Computed values

According to PBE0, In5P3As2 (I-4m2) has a theoretical bandgap of 1.35 eV. As measured, In5P3As2 (alloy, F-43m) has a band gap of 0.93 eV (film, 4 K, photoluminescence).